DFT results

1. ThCo2H2 (P6/mmm): DFT-PBEsol elastic modulus C33 224.9 GPa, elastic modulus C44 37.99 GPa, Poisson's ratio (Hill) 0.388, polycrystalline longitudinal elastic wave velocity vl 4.440 km/s, shear sound speed (polycrystalline) 1.902 km/s, Debye temperature (elastic) 289.6 K
2. ordered Cd0.5Hg0.5S (P3m1): optB88-vdW elastic modulus C33 84.27 GPa, elastic modulus C44 10.64 GPa, Poisson's ratio (Hill) 0.391, polycrystalline longitudinal elastic wave velocity vl 3.510 km/s, shear sound speed (polycrystalline) 1.487 km/s, Debye temperature (elastic) 167.3 K
3. Re2S3Se (P3m1): PBE+D3(BJ) elastic modulus C33 74.36 GPa, elastic modulus C44 23.33 GPa, Poisson's ratio (Hill) 0.249
4. As2CaMg2 (P-3m1): DFT-r2SCAN elastic modulus C33 96.55 GPa, elastic modulus C44 43.60 GPa, Poisson's ratio (Hill) 0.204, polycrystalline longitudinal elastic wave velocity vl 5.685 km/s, shear sound speed (polycrystalline) 3.468 km/s, Debye temperature (elastic) 399.3 K
5. scandium orthoaluminate (ScAlO3) (R32): DFT-r2SCAN elastic modulus C33 339.3 GPa, elastic modulus C44 108.0 GPa, Poisson's ratio (Hill) 0.281, polycrystalline longitudinal elastic wave velocity vl 9.644 km/s, shear sound speed (polycrystalline) 5.322 km/s, Debye temperature (elastic) 817.9 K [experiment: ScAlO3 (perovskite, Pnma): longitudinal speed of sound = 10.08 km/s (isotropic aggregate value), transverse speed of sound = 5.72 km/s (isotropic aggregate value)]
6. Al2InSb3 (P3m1): DFT-r2SCAN elastic modulus C33 101.8 GPa, elastic modulus C44 25.31 GPa, Poisson's ratio (Hill) 0.266, Vickers hardness (empirical model) 4.326 GPa, polycrystalline longitudinal elastic wave velocity vl 4.362 km/s, shear sound speed (polycrystalline) 2.465 km/s
7. MoNbSe8W2 (P-6m2): GFN1-xTB (tight binding) elastic modulus C33 87.95 GPa, elastic modulus C44 8.31 GPa
8. ordered Hf0.4Zr0.6N (R-3m): DFT-PBE elastic modulus C33 416.2 GPa, elastic modulus C44 184.0 GPa, Poisson's ratio (Hill) 0.249, polycrystalline longitudinal elastic wave velocity vl 6.869 km/s, shear sound speed (polycrystalline) 3.968 km/s, Debye temperature (elastic) 573.1 K
9. BaLaNi2O6 (P4/mmm): DFT-PBE elastic modulus C33 246.2 GPa, elastic modulus C44 82.54 GPa
10. ordered Hf0.5Ti0.5C (P4/mmm): DFT-PBEsol elastic modulus C33 552.5 GPa, elastic modulus C44 168.9 GPa, mean carrier speed at the Fermi energy 5.176 10⁵ m/s
11. O6PbSrTi2 (P4/mmm), in the SrCaTi2O6 lattice: DFT-PBEsol elastic modulus C33 383.4 GPa, elastic modulus C44 112.3 GPa, Poisson's ratio (Hill) 0.268, polycrystalline longitudinal elastic wave velocity vl 7.290 km/s, shear sound speed (polycrystalline) 4.103 km/s, Debye temperature (elastic) 601.1 K
12. Na3As-type trilithium phosphide: DFT-PBE elastic modulus C33 104.8 GPa, elastic modulus C44 25.08 GPa
13. Cd2F6Mg (P-3m1): DFT (LDA) elastic modulus C33 169.2 GPa, elastic modulus C44 57.97 GPa, Poisson's ratio (Hill) 0.376, polycrystalline longitudinal elastic wave velocity vl 5.443 km/s, shear sound speed (polycrystalline) 2.428 km/s, Debye temperature (elastic) 360.1 K
14. wurtzite zinc monoselenide: DFT (LDA) elastic modulus C33 136.1 GPa, elastic modulus C44 25.46 GPa, Poisson's ratio (Hill) 0.312, polycrystalline longitudinal elastic wave velocity vl 4.515 km/s, shear sound speed (polycrystalline) 2.361 km/s, Debye temperature (elastic) 281.4 K [experiment: ZnSe (F-43m): longitudinal speed of sound = 4.37 km/s, transverse speed of sound = 2.46 km/s, Debye temperature = 289 K (calorimetric, low-temperature heat capacity); ZnSe (sphalerite, F-43m): Poisson's ratio = 0.28 (CVD material)]
15. ordered GaP0.5Sb0.5 (P3m1), in the In2PSb lattice: DFT-PBE elastic modulus C33 54.90 GPa, elastic modulus C44 21.92 GPa, Poisson's ratio (Hill) 0.014, polycrystalline longitudinal elastic wave velocity vl 3.439 km/s, shear sound speed (polycrystalline) 2.414 km/s, Debye temperature (elastic) 247.6 K
16. ordered Zn0.5Hg0.5Te (P3m1): DFT-r2SCAN elastic modulus C33 88.00 GPa, elastic modulus C44 15.32 GPa, Poisson's ratio (Hill) 0.318, polycrystalline longitudinal elastic wave velocity vl 3.148 km/s, shear sound speed (polycrystalline) 1.625 km/s, Debye temperature (elastic) 170.9 K
17. Sr5In4Al (P4/mmm): DFT-PBEsol elastic modulus C33 45.26 GPa, elastic modulus C44 33.29 GPa
18. BaBi2Pb (P4/mmm): r2SCAN+rVV10 elastic modulus C33 67.74 GPa, elastic modulus C44 25.79 GPa, Poisson's ratio (Hill) 0.315, polycrystalline longitudinal elastic wave velocity vl 2.627 km/s, shear sound speed (polycrystalline) 1.366 km/s, Debye temperature (elastic) 141.4 K
19. Mg2STe (R3m): DFT-r2SCAN elastic modulus C33 84.29 GPa, elastic modulus C44 13.71 GPa, Poisson's ratio (Hill) 0.337, polycrystalline longitudinal elastic wave velocity vl 4.711 km/s, shear sound speed (polycrystalline) 2.337 km/s, Debye temperature (elastic) 257.9 K
20. yttrium monoaluminate (YAlO3) (R32): DFT-r2SCAN elastic modulus C33 240.1 GPa, elastic modulus C44 77.93 GPa, Poisson's ratio (Hill) 0.311, polycrystalline longitudinal elastic wave velocity vl 7.863 km/s, shear sound speed (polycrystalline) 4.120 km/s, Debye temperature (elastic) 610.1 K [experiment: YAlO3 (perovskite structure, Pnma): longitudinal speed of sound = 8.12 km/s (polycrystal), transverse speed of sound = 4.57 km/s (polycrystal)]
21. Cu2GaAlO4 (P-3m1): DFT-PBE elastic modulus C33 485.8 GPa, elastic modulus C44 34.83 GPa
22. SSeZr (P3m1): PBE+D3(BJ) elastic modulus C33 47.29 GPa, elastic modulus C44 13.42 GPa
23. AsClLi4 (R-3m): DFT-PBEsol elastic modulus C33 29.40 GPa, elastic modulus C44 10.89 GPa, hole effective mass (harmonic mean over directions) 0.329 m₀
24. BaINSr (R3m): DFT-PBEsol elastic modulus C33 80.80 GPa, elastic modulus C44 21.72 GPa, Poisson's ratio (Hill) 0.280, polycrystalline longitudinal elastic wave velocity vl 3.671 km/s, shear sound speed (polycrystalline) 2.030 km/s, Debye temperature (elastic) 220.4 K
25. BaZnNF (P4/nmm): DFT-PBE elastic modulus C33 140.9 GPa, elastic modulus C44 13.56 GPa, Poisson's ratio (Hill) 0.349, polycrystalline longitudinal elastic wave velocity vl 4.133 km/s, shear sound speed (polycrystalline) 1.988 km/s, Debye temperature (elastic) 261.6 K
26. GeSi5 (P3m1): DFT-PBE elastic modulus C33 183.1 GPa, elastic modulus C44 56.94 GPa
27. Mg3ZnO4 (P4/mmm): DFT-PBEsol elastic modulus C33 289.0 GPa, elastic modulus C44 126.6 GPa, Poisson's ratio (Hill) 0.230, polycrystalline longitudinal elastic wave velocity vl 8.413 km/s, shear sound speed (polycrystalline) 4.985 km/s, Debye temperature (elastic) 777.6 K
28. InLiY6 (P-6m2), in the CaY6Li lattice: DFT-PBE elastic modulus C33 48.32 GPa, elastic modulus C44 15.01 GPa
29. HfS4Sn (P-3m1): DFT (LDA) elastic modulus C33 41.50 GPa, elastic modulus C44 11.69 GPa, Poisson's ratio (Hill) 0.231
30. ordered AlAs0.5Sb0.5 (P3m1): DFT (LDA) elastic modulus C33 132.0 GPa, elastic modulus C44 26.10 GPa, Poisson's ratio (Hill) 0.280, Vickers hardness (empirical model) 4.950 GPa, polycrystalline longitudinal elastic wave velocity vl 5.130 km/s, shear sound speed (polycrystalline) 2.837 km/s
31. yttrium indate (YInO3) (R32): r2SCAN+D3(BJ) elastic modulus C33 202.7 GPa, elastic modulus C44 65.04 GPa
32. Al3AsP2 (I-4m2): DFT-r2SCAN elastic modulus C33 130.7 GPa, elastic modulus C44 64.37 GPa, Poisson's ratio (Hill) 0.258, Vickers hardness (empirical model) 7.521 GPa, polycrystalline longitudinal elastic wave velocity vl 7.333 km/s, shear sound speed (polycrystalline) 4.189 km/s